First-principles data

WZn3N4 in Pmn2_1, No. 31 / Boltzmann equation in r2SCAN / coherence fraction κ_C/(κ_P + κ_C) at room temperature from r2SCAN BTE calculations: 0.48 % / κ_L,max/κ_L,min at room temperature (r2SCAN, BTE): 1.25 / minimum over directions of the lattice thermal conductivity κ_l at room temperature from r2SCAN Boltzmann transport: 33.15 W/mK / r2SCAN BTE mode-averaged phonon linewidth normalized by frequency at room temperature: 0.57 % / mean phonon thermal conductivity at room temperature calculated with the r2SCAN functional: 37.1 W/mK
GaCd2CuS4 in Cm, No. 8 / Boltzmann equation in r2SCAN / coherence fraction κ_C/(κ_P + κ_C) at room temperature from r2SCAN BTE calculations: 4.93 % / κ_L,max/κ_L,min at room temperature (r2SCAN, BTE): 1.61 / minimum over directions of the lattice thermal conductivity κ_l at room temperature from r2SCAN Boltzmann transport: 1.89 W/mK / r2SCAN BTE mode-averaged phonon linewidth normalized by frequency at room temperature: 4.27 % / mean phonon thermal conductivity at room temperature calculated with the r2SCAN functional: 2.5 W/mK
KNaCaSiS4 in Cc / Boltzmann equation in r2SCAN / coherence fraction κ_C/(κ_P + κ_C) at room temperature from r2SCAN BTE calculations: 15.01 % / κ_L,max/κ_L,min at room temperature (r2SCAN, BTE): 1.55 / minimum over directions of the lattice thermal conductivity κ_l at room temperature from r2SCAN Boltzmann transport: 1.20 W/mK / r2SCAN BTE mode-averaged phonon linewidth normalized by frequency at room temperature: 2.19 % / mean phonon thermal conductivity at room temperature calculated with the r2SCAN functional: 1.52 W/mK
MgCo2O4 (magnesium cobaltite) in P4_122, No. 91 / Boltzmann equation in r2SCAN / coherence fraction κ_C/(κ_P + κ_C) at room temperature from r2SCAN BTE calculations: 1.70 % / r2SCAN BTE mode-averaged phonon linewidth normalized by frequency at room temperature: 0.58 %
TiPt2O6 in P-31m, No. 162 / Boltzmann equation in r2SCAN / coherence fraction κ_C/(κ_P + κ_C) at room temperature from r2SCAN BTE calculations: 1.48 % / κ_L,max/κ_L,min at room temperature (r2SCAN, BTE): 1.54 / minimum over directions of the lattice thermal conductivity κ_l at room temperature from r2SCAN Boltzmann transport: 21.47 W/mK / r2SCAN BTE mode-averaged phonon linewidth normalized by frequency at room temperature: 0.86 % / direction-averaged lattice contribution to the thermal conductivity at room temperature from Boltzmann transport theory at the r2SCAN level: 29.22 W/mK
CoTmCsS3 in Cmcm, No. 63 / Boltzmann equation in r2SCAN+rVV10 / coherence fraction κ_C/(κ_P + κ_C) at room temperature from r2SCAN BTE calculations: 2.87 % / r2SCAN BTE mode-averaged phonon linewidth normalized by frequency at room temperature: 1.35 %
Ca2Ta2O7 (calcium pyrotantalate) in Fd-3m, No. 227 / Boltzmann equation in r2SCAN / coherence fraction κ_C/(κ_P + κ_C) at room temperature from r2SCAN BTE calculations: 19.93 % / κ_L,max/κ_L,min at room temperature (r2SCAN, BTE): 1.00 / minimum over directions of the lattice thermal conductivity κ_l at room temperature from r2SCAN Boltzmann transport: 3.25 W/mK / r2SCAN BTE mode-averaged phonon linewidth normalized by frequency at room temperature: 3.54 % / mean phonon thermal conductivity at room temperature calculated with the r2SCAN functional: 3.2 W/mK
InGeSe in R-3m, No. 166 / Boltzmann equation in r2SCAN+rVV10 / coherence fraction κ_C/(κ_P + κ_C) at room temperature from r2SCAN BTE calculations: 0.37 % / κ_L,max/κ_L,min (r2SCAN+vdW, 300 K): 8.4 / minimum over directions of the lattice thermal conductivity κ_l at room temperature from r2SCAN Boltzmann transport: 1.93 W/mK / mode-averaged phonon linewidth normalized by frequency at room temperature in r2SCAN with van der Waals corrections: 0.6 %
Mo2SiSe2S4 in P3m1, No. 156 / Boltzmann equation in r2SCAN+rVV10 / coherence fraction κ_C/(κ_P + κ_C) at room temperature from r2SCAN BTE calculations: 0.00 % / κ_L,max/κ_L,min at room temperature (r2SCAN, BTE): 59.55 / minimum over directions of the lattice thermal conductivity κ_l at room temperature from r2SCAN Boltzmann transport: 0.96 W/mK / r2SCAN BTE mode-averaged phonon linewidth normalized by frequency at room temperature: 0.50 % / mean lattice contribution to the thermal conductivity at room temperature in r2SCAN (r2SCAN+vdW for layered and chain materials): 38.4 W/mK
B1 aluminum nitride / Boltzmann equation in r2SCAN+rVV10 / coherence fraction κ_C/(κ_P + κ_C) at room temperature from r2SCAN BTE calculations: 0.76 % / κ_L,max/κ_L,min at room temperature (r2SCAN, BTE): 1.00 / minimum over directions of the lattice thermal conductivity κ_l at room temperature from r2SCAN Boltzmann transport: 79.52 W/mK / r2SCAN BTE mode-averaged phonon linewidth normalized by frequency at room temperature: 0.76 % / direction-averaged lattice contribution to the thermal conductivity at room temperature from Boltzmann transport theory at the r2SCAN level: 79.52 W/mK / mean phonon thermal conductivity κ_ph at room temperature and 20 nm grain size calculated using r2SCAN with van der Waals corrections: 23.3 W/mK [expt.: AlN (hexagonal, P63mc): thermal conductivity 285 W/(m K)]
PdCdLa2O6 in P2_1/c, No. 14 / Boltzmann equation in r2SCAN / coherence fraction κ_C/(κ_P + κ_C) at room temperature from r2SCAN BTE calculations: 13.96 % / κ_L,max/κ_L,min at room temperature (r2SCAN, BTE): 1.09 / minimum over directions of the lattice thermal conductivity κ_l at room temperature from r2SCAN Boltzmann transport: 2.90 W/mK / r2SCAN BTE mode-averaged phonon linewidth normalized by frequency at room temperature: 3.03 % / mean phonon thermal conductivity at room temperature calculated with the r2SCAN functional: 3 W/mK
Al2Fe3Si3 in P-1, No. 2 / Boltzmann equation in r2SCAN / coherence fraction κ_C/(κ_P + κ_C) at room temperature from r2SCAN BTE calculations: 4.00 % / κ_L,max/κ_L,min at room temperature (r2SCAN, BTE): 1.24 / minimum over directions of the lattice thermal conductivity κ_l at room temperature from r2SCAN Boltzmann transport: 9.99 W/mK / r2SCAN average phonon linewidth-to-frequency ratio at room temperature: 0.8 % / mean phonon thermal conductivity at room temperature calculated with the r2SCAN functional: 11.38 W/mK
Re2Mo10ThPbSe6S10 in P-1, No. 2 / Boltzmann equation in r2SCAN / coherence fraction κ_C/(κ_P + κ_C) at room temperature from r2SCAN BTE calculations: 13.11 % / κ_L,max/κ_L,min at room temperature (r2SCAN, BTE): 1.64 / minimum over directions of the lattice thermal conductivity κ_l at room temperature from r2SCAN Boltzmann transport: 0.76 W/mK / r2SCAN average phonon linewidth-to-frequency ratio at room temperature: 1.4 % / mean phonon thermal conductivity at room temperature calculated with the r2SCAN functional: 1.02 W/mK
MnGeO4 in P2/c, No. 13 / Boltzmann equation in r2SCAN / coherence fraction κ_C/(κ_P + κ_C) at room temperature from r2SCAN BTE calculations: 1.10 % / r2SCAN BTE mode-averaged phonon linewidth normalized by frequency at room temperature: 0.81 %
orthorhombic molybdenum(VI) oxide / Boltzmann equation in r2SCAN+D4 / coherence fraction κ_C/(κ_P + κ_C) at room temperature from r2SCAN BTE calculations: 3.85 % / direction-averaged lattice contribution to the thermal conductivity at room temperature from Boltzmann transport theory at the r2SCAN level: 7.57 W/mK / mode-averaged phonon linewidth normalized by frequency at room temperature in r2SCAN with van der Waals corrections: 2.1 % / κ_lat along the lowest-conductivity axis (T = 300 K, r2SCAN+rVV10): 2.11 W/mK / κ_L,max/κ_L,min at room temperature (r2SCAN, BTE): 5.36
AgCuAl2Te4 in I-4 / Boltzmann equation in r2SCAN+rVV10 / coherence fraction κ_C/(κ_P + κ_C) at room temperature from r2SCAN BTE calculations: 2.00 % / κ_L,max/κ_L,min (r2SCAN+vdW, 300 K): 1.2 / κ_lat along the lowest-conductivity axis (T = 300 K, r2SCAN+rVV10): 3.40 W/mK / mode-averaged phonon linewidth normalized by frequency at room temperature in r2SCAN with van der Waals corrections: 1.6 % / direction-averaged lattice contribution to the thermal conductivity at room temperature from Boltzmann transport theory at the r2SCAN level: 3.92 W/mK
sphalerite zinc telluride / Boltzmann equation in r2SCAN+rVV10 / coherence fraction κ_C/(κ_P + κ_C) at room temperature from r2SCAN BTE calculations: 1.00 % / κ_L,max/κ_L,min at room temperature (r2SCAN, BTE): 1.00 / minimum over directions of the lattice thermal conductivity κ_l at room temperature from r2SCAN Boltzmann transport: 20.38 W/mK / r2SCAN BTE mode-averaged phonon linewidth normalized by frequency at room temperature: 1.10 % / average κ_lat (r2SCAN+vdW, 300 K): 20.4 W/mK [expt.: thermal conductivity 18 W/(m K) (300 K)]
MgF2 (magnesium fluoride) in Pa-3, No. 205 / Boltzmann equation in r2SCAN / coherence fraction κ_C/(κ_P + κ_C) at room temperature from r2SCAN BTE calculations: 9.00 % / κ_L,max/κ_L,min at room temperature (r2SCAN, BTE): 1.00 / minimum over directions of the lattice thermal conductivity κ_l at room temperature from r2SCAN Boltzmann transport: 9.76 W/mK / r2SCAN BTE mode-averaged phonon linewidth normalized by frequency at room temperature: 1.70 % / mean phonon thermal conductivity at room temperature calculated with the r2SCAN functional: 9.8 W/mK [expt.: MgF2 (P42/mnm): thermal conductivity 0.151 W/(cm K), or 15.1 W/(m K) (293 K)]
Dy2O2S (dysprosium oxysulfide) in P-3m1, No. 164 / Boltzmann equation in r2SCAN / coherence fraction κ_C/(κ_P + κ_C) at room temperature from r2SCAN BTE calculations: 1.00 % / κ_L,max/κ_L,min at room temperature (r2SCAN, BTE): 1.48 / smallest principal value of the lattice thermal conductivity tensor at room temperature calculated with the r²SCAN functional: 12.1 W/mK / r2SCAN BTE mode-averaged phonon linewidth normalized by frequency at room temperature: 1.10 % / direction-averaged lattice contribution to the thermal conductivity at room temperature from Boltzmann transport theory at the r2SCAN level: 15.88 W/mK
Al2SeO6 in Pnnm, No. 58 / Boltzmann equation in r2SCAN / coherence fraction κ_C/(κ_P + κ_C) at room temperature from r2SCAN BTE calculations: 1.47 % / κ_L,max/κ_L,min at room temperature (r2SCAN, BTE): 1.33 / minimum over directions of the lattice thermal conductivity κ_l at room temperature from r2SCAN Boltzmann transport: 22.65 W/mK / r2SCAN BTE mode-averaged phonon linewidth normalized by frequency at room temperature: 0.75 % / direction-averaged lattice contribution to the thermal conductivity at room temperature from Boltzmann transport theory at the r2SCAN level: 27.05 W/mK / r2SCAN orientationally averaged lattice thermal conductivity κ_lat for 20 nm grains at room temperature: 7.9 W/mK
VCuLi2Se2S2 in Cmm2, No. 35 / Boltzmann equation in r2SCAN / coherence fraction κ_C/(κ_P + κ_C) at room temperature from r2SCAN BTE calculations: 2.20 % / lattice thermal conductivity anisotropy κ_max/κ_min at room temperature (r2SCAN): 5.2 / smallest principal value of the lattice thermal conductivity tensor at room temperature calculated with the r²SCAN functional: 1.98 W/mK / r2SCAN average phonon linewidth-to-frequency ratio at room temperature: 2.6 % / direction-averaged lattice contribution to the thermal conductivity at room temperature from Boltzmann transport theory at the r2SCAN level: 4.77 W/mK
AlGaHgSiAs4 in Pc, No. 7 / Boltzmann equation in r2SCAN+rVV10 / coherence fraction κ_C/(κ_P + κ_C) at room temperature from r2SCAN BTE calculations: 1.66 % / κ_L,max/κ_L,min at room temperature (r2SCAN, BTE): 1.40 / minimum over directions of the lattice thermal conductivity κ_l at room temperature from r2SCAN Boltzmann transport: 4.58 W/mK / r2SCAN BTE mode-averaged phonon linewidth normalized by frequency at room temperature: 0.95 % / direction-averaged lattice contribution to the thermal conductivity at room temperature from Boltzmann transport theory at the r2SCAN level: 5.35 W/mK / mean phonon thermal conductivity κ_ph at room temperature and 50 nm grain size calculated using r2SCAN with van der Waals corrections: 1.8 W/mK
ordered CdSnSb0.5P1.5 in C2, No. 5 / Boltzmann equation in r2SCAN+rVV10 / coherence fraction κ_C/(κ_P + κ_C) at room temperature from r2SCAN BTE calculations: 0.55 % / κ_L,max/κ_L,min at room temperature (r2SCAN, BTE): 1.21 / minimum over directions of the lattice thermal conductivity κ_l at room temperature from r2SCAN Boltzmann transport: 7.62 W/mK / r2SCAN BTE mode-averaged phonon linewidth normalized by frequency at room temperature: 0.83 % / average κ_lat (r2SCAN+vdW, 300 K): 8.4 W/mK
Ga4SnSb2Te in I-42m / Boltzmann equation in r2SCAN+rVV10 / coherence fraction κ_C/(κ_P + κ_C) at room temperature from r2SCAN BTE calculations: 1.04 % / κ_L,max/κ_L,min at room temperature (r2SCAN, BTE): 1.11 / minimum over directions of the lattice thermal conductivity κ_l at room temperature from r2SCAN Boltzmann transport: 13.39 W/mK / r2SCAN BTE mode-averaged phonon linewidth normalized by frequency at room temperature: 0.74 % / direction-averaged lattice contribution to the thermal conductivity at room temperature from Boltzmann transport theory at the r2SCAN level: 14.39 W/mK
GaTaO4 (gallium tantalate) in Pnc2, No. 30 / Boltzmann equation in r2SCAN / coherence fraction κ_C/(κ_P + κ_C) at room temperature from r2SCAN BTE calculations: 7.00 % / κ_L,max/κ_L,min at room temperature (r2SCAN, BTE): 1.50 / minimum over directions of the lattice thermal conductivity κ_l at room temperature from r2SCAN Boltzmann transport: 5.06 W/mK / r2SCAN BTE mode-averaged phonon linewidth normalized by frequency at room temperature: 2.50 % / direction-averaged lattice contribution to the thermal conductivity at room temperature from Boltzmann transport theory at the r2SCAN level: 6.70 W/mK / r2SCAN orientationally averaged lattice thermal conductivity κ_lat for 20 nm grains at room temperature: 3.1 W/mK
Cs2PbGe in R3 / Boltzmann equation in r2SCAN / coherence fraction κ_C/(κ_P + κ_C) at room temperature from r2SCAN BTE calculations: 56.00 % / κ_L,max/κ_L,min at room temperature (r2SCAN, BTE): 1.00 / minimum over directions of the lattice thermal conductivity κ_l at room temperature from r2SCAN Boltzmann transport: 0.17 W/mK / r2SCAN BTE mode-averaged phonon linewidth normalized by frequency at room temperature: 6.70 % / mean phonon thermal conductivity at room temperature calculated with the r2SCAN functional: 0.17 W/mK
ordered Ga0.2Al0.8Sb in Imm2, No. 44 / Boltzmann equation in r2SCAN+rVV10 / coherence fraction κ_C/(κ_P + κ_C) at room temperature from r2SCAN BTE calculations: 0.46 % / κ_L,max/κ_L,min at room temperature (r2SCAN, BTE): 1.28 / minimum over directions of the lattice thermal conductivity κ_l at room temperature from r2SCAN Boltzmann transport: 32.52 W/mK / r2SCAN BTE mode-averaged phonon linewidth normalized by frequency at room temperature: 0.35 % / direction-averaged lattice contribution to the thermal conductivity at room temperature from Boltzmann transport theory at the r2SCAN level: 36.90 W/mK / mean phonon thermal conductivity κ_ph at room temperature and 20 nm grain size calculated using r2SCAN with van der Waals corrections: 3.9 W/mK
2H-molybdenum disulphide in P6_3/mmc, No. 194 / Boltzmann equation in r2SCAN+rVV10 / coherence fraction κ_C/(κ_P + κ_C) at room temperature from r2SCAN BTE calculations: 0.00 % / κ_L,max/κ_L,min at room temperature (r2SCAN, BTE): 22.94 / minimum over directions of the lattice thermal conductivity κ_l at room temperature from r2SCAN Boltzmann transport: 4.33 W/mK / r2SCAN BTE mode-averaged phonon linewidth normalized by frequency at room temperature: 0.20 % / average κ_lat (r2SCAN+vdW, 300 K): 67.7 W/mK [expt.: thermal conductivity 50 W/(m K) (multilayer, approximate)]
ordered Co2Sn3Te1.5S1.5 in R3, No. 146 / Boltzmann equation in r2SCAN / coherence fraction κ_C/(κ_P + κ_C) at room temperature from r2SCAN BTE calculations: 6.90 % / κ_L,max/κ_L,min at room temperature (r2SCAN, BTE): 1.25 / minimum over directions of the lattice thermal conductivity κ_l at room temperature from r2SCAN Boltzmann transport: 2.29 W/mK / r2SCAN average phonon linewidth-to-frequency ratio at room temperature: 1.0 % / mean phonon thermal conductivity at room temperature calculated with the r2SCAN functional: 2.48 W/mK
SiSe (silicon monoselenide) in Cmc2_1, No. 36 / Boltzmann equation in r2SCAN+D4 / coherence fraction κ_C/(κ_P + κ_C) at room temperature from r2SCAN BTE calculations: 0.67 % / direction-averaged lattice contribution to the thermal conductivity at room temperature from Boltzmann transport theory at the r2SCAN level: 10.05 W/mK / mode-averaged phonon linewidth normalized by frequency at room temperature in r2SCAN with van der Waals corrections: 1.4 % / minimum over directions of the lattice thermal conductivity κ_l at room temperature from r2SCAN Boltzmann transport: 1.14 W/mK / κ_L,max/κ_L,min (r2SCAN+vdW, 300 K): 13.2
Be6Al6C3Se5S4 in P2 / Boltzmann equation in r2SCAN / coherence fraction κ_C/(κ_P + κ_C) at room temperature from r2SCAN BTE calculations: 1.59 % / r2SCAN BTE mode-averaged phonon linewidth normalized by frequency at room temperature: 0.37 % / mean phonon thermal conductivity at room temperature calculated with the r2SCAN functional: 24.3 W/mK
Y3Gd5O12 in I2_12_12_1, No. 24 / Boltzmann equation in r2SCAN / coherence fraction κ_C/(κ_P + κ_C) at room temperature from r2SCAN BTE calculations: 5.79 % / r2SCAN BTE mode-averaged phonon linewidth normalized by frequency at room temperature: 1.47 %